First-principles data

crystal; space group; theory; volume [Å³ per atom]; experiment
AgCo3; Pm-3m; EAM (force field); 13; -
Y2InN3; Pmmm; LDA; 13; -
rock-salt calcium selenide; -; SevenNet-0 (machine-learned potential); 27; -
ordered Ga0.5Al0.5Sb0.5As0.5; Pm, no. 6; PBEsol; 26; -
ordered Mg0.2Zn0.8Te; R3m, no. 160; PBEsol; 29; -
Al3 As2 P1; Cmc2_1, no. 36; RPBE; 23; -
YCuZn2; Fm-3m; MACE-MPA-0 (machine-learned potential); 18; -
ordered Sr0.5Ca0.5CO3; Pmc2_1, no. 26; PBE; 13; volume = 12.24 Å³/atom (diffraction)